Simulation summary

* WMoSe4 (#59), uniaxial strain ∥ [001]: -1.5%: PET-OMAD-S+D3(BJ) (machine-learned potential) (remark: without LO-TO splitting) top optical phonon 350 cm⁻¹
* CoAu2Ag (#12), uniaxial strain ∥ [100]: -0.8%: revPBE net moment 0.45 μB per atom
* TiReB (Fmmm): MACE-MPA-0 (machine-learned potential) (remark: without LO-TO splitting) top optical phonon 443 cm⁻¹
* ZnPt (#221): GGA-PBEsol density of states within about 0.2 eV of the Fermi level 0.460 states/eV per atom
* Ga5BN4P2 (P3m1), on the lattice of Ga5BN4As2: HSE06 calculated band gap 0.00 eV
* Ba2BiTaO6 (#25), lattice fixed to that of Pb2BiTaO6: r2SCAN+rVV10 calculated smallest direct gap 2.493 eV [experiment: Ba2BiTaO6 (R-3): band gap 3.2 eV (film, 40 nm, optical absorption)]
* WMoO6, 2D form, -1% in-plane biaxial strain: GLLB-SC mean electron mass 0.53 electron masses
* In5AlN6 (#8), uniaxial strain ∥ [100]: +2.25%: GLLB-SC calculated band gap 0.77 eV
* Ba2SnTiO6 (#99): r²SCAN (remark: doubtful) hole mass (harmonic mean over directions) 1.158 m_e
* PdB (#62): r²SCAN volume 10.7 Å³ per atom
* Y2O2Se (#164), uniaxial strain ∥ [0001]: -1%: GGA-PBEsol calculated smallest direct gap 2.429 eV
* Na4CrO4 (#2): PBE+U lattice constant a 5.751 Å, lattice constant b 5.768 Å, lattice constant c 8.736 Å
* AlLuO3 (#156): GGA-PBE mean electron mass 0.36 electron masses
* NaBiTi2O6 (#146), uniaxial strain ∥ [0001]: +0.8%: GGA-PBEsol lowest optical phonon at the zone centre (negative if imaginary) 101.3 cm⁻¹, mean electronic relative permittivity 6.600, long-wavelength refractive index (mean over directions) 2.569, birefringence (extraordinary less ordinary index) -0.222 [experiment: Na0.5Bi0.5TiO3 (alloy, R3c): refractive index 2.346 (film, at 2066 nm, ellipsometry)]
* RuNiCuAl3 (#156): GGA-PBEsol energy of formation -0.52 eV per atom
* Sc5GaN6 (#12): GGA-PBEsol mean distance from the Ga site to its 6 nearest neighbours 2.197 Å
* HfSi5C6 (P3m1): HSE06 calculated band gap 1.75 eV
* HfSnO4 (#65), (001) in-plane biaxial strain of -2.25%: GGA-PBEsol energy relative to the unstrained cell 14.48 meV/atom, mean in-plane stress, positive in tension -8.242 GPa
* delta-WN (#187), (0001) in-plane biaxial strain of -1.5%: PET-MAD-S 1.6 (machine-learned potential) volume 9.9 Å³ per atom [experiment: unstrained WN (P-6m2): volume 10.23 Å³/atom (diffraction)]
* InNbC2 (#186), (0001) in-plane biaxial strain of -1.5%: GGA-PBEsol strain normal to the (0001) plane 1.562 %
* Tl4C3 (R-3m): PET-MAD-S 1.6 (machine-learned potential) lowest optical phonon at the zone centre (negative if imaginary) 27.29 cm⁻¹
* CoAg3 (Pmm2): WC net moment 0.42 μB per atom
* K3P (#194): PBE+D3 calculated smallest direct gap 0.295 eV
* IrCoNiSi6 (P3m1), at 4.5 GPa: LDA density of states within about 0.2 eV of the Fermi level 0.236 states/eV per atom